DFT results

Formula & Space group & System & Theory & Remark & Result & measured \\
\hline
γ-CuTi & P4/nmm, tetragonal & (001) facet, 5.8 Å film & MACE-MPA-0 (machine-learned potential) & - & specific surface energy 2.06 J/m² & - \\
BrCa$_2$I$_3$ & C2/m, monoclinic & - & r²SCAN & - & cell volume per atom 39.8 A^3/atom & - \\
WC-type niobium nitride & P$\bar{6}$m2, hexagonal & (11$\bar{2}$0) facet, 10.2 Å film & rev-vdW-DF2 & doubtful: it includes the strain energy of another functional's geometry & specific surface energy 3.33 J/m² & - \\
Bi2FeAlO6 & R3 & substitutional Pb impurity at the Bi site (site 2 of 2), 1 in 8 & PBEsol & not the ground state & calculated maximum gap around the Fermi energy 0.374 eV; calculated gap between the highest occupied and lowest unoccupied levels 0.000 eV & - \\
YF$_3$ (yttrium fluoride) & Pm$\bar{3}$m, cubic & - & PET-MAD-S 1.6+D3(BJ) (machine-learned potential) & - & cell volume per atom 20.5 A^3/atom & YF3 (Pnma): volume = 11.96 Å³/atom (diffraction) \\
CoSiTi & Pnma, orthorhombic & (100) facet, 9.1 Å film & PBEsol & - & DOS near E$_F$ (about ±0.2 eV) 0.806 states/eV per atom & - \\
1T-titanium diselenide & P$\bar{3}$m1, trigonal & arsenic dopant on a selenium site, 1 in 18 & r2SCAN+D3(BJ) & - & substitution energy 1.65 eV & - \\
BCV & P$\bar{6}$m2, hexagonal & (11$\bar{2}$0) facet, 4.1 Å film & LDA & doubtful & DOS near E$_F$ (about ±0.2 eV) 0.340 states/eV per atom & - \\
Sb2Se3 & Pnma & - & PET-MAD-S 1.6+D3(BJ) (machine-learned potential) & - & cell volume per atom 27.9 A^3/atom & volume = 27.09 Å³/atom (diffraction) \\
antifluorite K2PtCl6 & Fm-3m & (110) surface, 13.7 Å film & PBE0@PBE & - & calculated E$_g$^dir 3.941 eV & - \\
CuGaSSe & Cc, monoclinic & - & SevenNet-l3i5 (machine-learned potential) & - & lowest q = 0 optical phonon frequency ν$_{opt}$ (minus sign if imaginary) 65.47 cm-1 & - \\
GaAs (gallium arsenide) & - & (110) facet, 6.0 Å film & PBEsol & - & electron affinity (EA) 4.87 eV & electron affinity = 4.07 eV (single crystal, (110) face, photoelectric threshold minus gap) \\